First-principles data

crystal; symmetry; case; lab value; functional; remark; result
CaF2; P42/mnm; -; CaF2 (Fm-3m): volume 13.59 Å³/atom (diffraction); PBE+D4; -; average volume per atom 16 A^3/atom
triclinic PtSn3P2; P1; biaxially strained by -0.8% in the (001) plane; -; DFT-PBEsol; -; "length of lattice vector a 5.352 angstrom; length of lattice vector b 5.995 angstrom; lattice constant c 8.922 angstrom; density ρ 7.577 g cm⁻³; nearest-neighbor distance averaged over all atoms 2.489 angstrom; distance from tin to the closest atom in its first coordination shell 2.525 angstrom"
orthorhombic Sr2LaTaO6; Pmm2; at 2 GPa; -; DFT-PBEsol; doubtful; hole effective mass m_h* harmonically averaged over directions 2.826 m_e
tetragonal Pb2NbZrO6; P4/mmm; -; -; DFT (r2SCAN); -; "density ρ 8.295 g cm⁻³; nearest-neighbor distance averaged over all atoms 2.203 angstrom; length of lattice vector a 5.815 angstrom; lattice constant c 4.112 angstrom; avg. NN distance at the Nb site (6 neighbors) 2.024 angstrom"
cubic Ba2YNbO6; Fm-3m; biaxially strained by +0.75% in the (110) plane; unstrained Ba2YNbO6 (Fm-3m): highest zone-centre phonon 806 cm⁻¹ (powder, Raman); DFT-PBE; without LO-TO splitting; maximum zone-center phonon frequency (no LO-TO splitting) 765 1/cm
monoclinic ZrSi5C3Ge3; Pm; at 16 GPa; -; DFT-PBEsol; -; electronic density of states near the Fermi level (within about 0.4 eV) 0.252 states/eV per atom
D023 HfAl3; I4/mmm; -; a = 3.89 Å (TiAl3 type (DO22), high-temperature form), density 6.31 g/cm³ (X-ray); DFT (r2SCAN); -; "length of lattice vector a 3.973 angstrom; lattice constant c 17.05 angstrom; density ρ 6.401 g cm⁻³; nearest-neighbor distance averaged over all atoms 2.810 angstrom; distance from aluminum to the closest atom in its first coordination shell 2.809 angstrom; maximum distance from Al to its first-shell neighbors 2.983 angstrom"
O1-NiO2; -; biaxially strained by -0.75% in the (0001) plane; -; PET-OMAD-S+D3(BJ) (machine-learned potential); -; lowest zone-centre optic mode frequency (negative when imaginary) 490.9 1/cm
Sn2CoTaO6; Fm-3m; -; -; DFT-PBEsol; -; average volume per atom 12 A^3/atom
Cs2SnI6 double perovskite; -; biaxially strained by -1% in the (110) plane; -; DFT-PBE; -; "strain energy E_s 0.421 meV atom⁻¹; mean in-plane stress (negative in compression) -0.142 GPa"
SiO2; I41/amd; +3% biaxial strain in the (100) plane; unstrained SiO2 (P3121): volume 12.62 Å³/atom (diffraction); DFT-PBEsol; -; average volume per atom 9 A^3/atom
ilmenite-type ZnSiO3; R-3; +1.5% strain applied along the [1-100] axis; -; vdW-DF; -; computed E_gap 3.8 eV
orthorhombic HfPtSi; Pnma; biaxially strained by +2.4% in the (001) plane; -; PET-MAD-S 1.6 (machine-learned potential); -; "strain energy E_s 16.39 meV atom⁻¹; mean in-plane stress (negative in compression) 6.645 GPa"
MgZnGa4O8; F-43m; -; -; DFT (LDA); doubtful: it includes the strain energy of another functional's geometry; E_f -2.4 eV/atom
monoclinic In2GaAl3P6; Cm; -; -; DFT-PBE; -; "density ρ 3.473 g cm⁻³; nearest-neighbor distance averaged over all atoms 2.411 angstrom; length of lattice vector a 14.83 angstrom; length of lattice vector b 3.985 angstrom; lattice constant c 9.510 angstrom; lattice angle β of the conventional cell 105.6 °"
rhombohedral SiGe; R-3m; biaxially strained by +1% in the (10-10) plane; -; GFN1-xTB (tight binding); -; average volume per atom 23 A^3/atom